crystal  symmetry  system  theory  volume [Å³/atom]  lab value
GeNiPtSi  Pmn21  (100)-plane biaxial strain: +2.4%  DFT-LDA  14.1  -
NbSi4TaZr2  P2/m  (100)-plane biaxial strain: -2%  DFT (PBEsol)  17.5  -
GeSnTe2  P4/mmm  (001)-plane biaxial strain: +2%  AM05  29.8  -
AgBiO2  C2/m  -  SevenNet-l3i5+D3(BJ) (machine-learned potential)  18.4  -
AlGa5P6  Cm  -  GFN1-xTB (tight binding)  22.3  -
LiO8  C2/m  -  PBE+D3(BJ)  10.4  -
matlockite ClFPb  -  (100)-plane biaxial strain: -1%  PET-OMAD-S (machine-learned potential)  19.7  unstrained ClFPb (P4/nmm): volume 20.40 Å³/atom (diffraction)
HgSe2Zn  P3m1  -  PET-OMAD-S (machine-learned potential)  25.5  -
α-iron  -  -  r2SCAN meta-GGA  11.7  volume 11.76 Å³/atom (298 K, diffraction)
CdTe2Zn  P-4m2  -  DFT-LDA  30.3  -
BaIrMgO4  I4mm  -  MACE-MPA-0 (machine-learned potential)  13.9  -
Ca2O6SnTa  P4/mmm  -  PET-OMAD-S (machine-learned potential)  12.9  -